First-principles data

crystal & symmetry & case & expt. & theory & remark & electron band mass [m_0] \\
\hline
ordered Cd$_{0.5}$Hg$_{0.5}$S & P-4m2 & - & - & GLLB-SC & - & 0.10 \\
BeZnS2 & P3m1 & +2% uniaxial strain along [0001], other dimensions held & - & rSCAN & - & 0.51 \\
AlB$_2$N$_3$ & Cmc2$_1$ & - & - & GGA-PBEsol & - & 0.46 \\
defect chalcopyrite CdGa$_2$S$_4$ & - & at 1.5 GPa & CdGa2S4 (I-4) at ambient pressure: electron mass = 0.19 m_e (single crystal, in the basal plane, 10 K, analysis of measured exciton spectra) & TASK & - & 0.30 \\
wurtzite ZnS & P63mc & -3% biaxial strain in the (11-20) plane, other dimensions held & unstrained ZnS (P63mc): electron mass = 0.28 m_e (experimental value quoted from Madelung's 1992 compilation) & GGA-PBEsol & - & 0.19 \\
zinc-blende CdTe & - & at 2 GPa & CdTe (zincblende, F-43m) at ambient pressure: electron mass = 0.1 m_e (300 K) & LDA & - & 0.06 \\
wurtzite AlN & P6$_3$mc & -0.75% biaxial strain in the (0001) plane & - & LDA & - & 0.32 \\
CdGeN$_2$ & R-3m & - & - & GLLB-SC & - & 0.12 \\
zinc-blende GaP & F-43m & +0.75% biaxial strain in the (001) plane & GaP (F-43m): electron mass = 0.25 m_e (n-type, cyclotron mass, B along [100], pulsed-field cyclotron resonance) & GGA-PBE & doubtful: the k-points may have missed a band edge, or a crossing of bands & 0.34 \\
cubic AgBiCl$_6$Cs$_2$ & - & at 4 GPa & - & LDA & - & 0.36 \\
ordered In$_{0.5}$Al$_{0.5}$P & P3m1 & -4.5% biaxial strain in the (0001) plane, other dimensions held & - & GGA-PBEsol & - & 0.33 \\
rock-salt BrK & Fm-3m & - & electron mass = 0.7 m_e (polaron mass, low temperature, cyclotron resonance) & r²SCAN & - & 0.39 \\
MgAl2O4 spinel & Fd-3m & -3% biaxial strain in the (001) plane & - & TPSS & - & 0.37 \\
K3AuO & Pm-3m & -1% biaxial strain in the (001) plane & - & PBEsol+D3 & doubtful & 0.29 \\
half-Heusler NiSbSc & F-43m & +0.5% biaxial strain in the (111) plane & - & GGA-PBEsol & doubtful: the gap is so narrow that the bands may be inverted & 0.80 \\
rorisite (CaClF) & - & -1.5% biaxial strain in the (001) plane & - & GGA-PBEsol & - & 0.63 \\
alpha-CaF$_2$ & - & +2% biaxial strain in the (111) plane & - & LDA & - & 0.55 \\
CaCsH$_3$ & Pm-3m & - & - & GLLB-SC & - & 0.48 \\
wurtzite ZnO & P63mc & +2% biaxial strain in the (0001) plane & unstrained ZnO (P63mc): electron mass = 0.29 m_e (single crystal, polaron mass, nearly isotropic, cyclotron resonance) & AM05 & - & 0.14 \\
rock-salt CaSe & Fm-3m & +1.5% uniaxial strain along [001] & - & GGA-PBE & doubtful & 0.40 \\
BaMg$_2$Sb$_2$ & P-3m1 & on the lattice of BaMg2Bi2 & - & GLLB-SC & - & 0.35 \\
ordered Sc$_{0.5}$In$_{0.5}$N & R3m & - & - & GGA-PBE & - & 0.20 \\
CdZn3O4 & P-43m & - & - & GGA-PBE & doubtful: the gap is so narrow that the bands may be inverted & 0.06 \\
As$_2$BGa & R3m & - & - & GGA-PBEsol & doubtful: the gap is so narrow that the bands may be inverted & 0.33 \\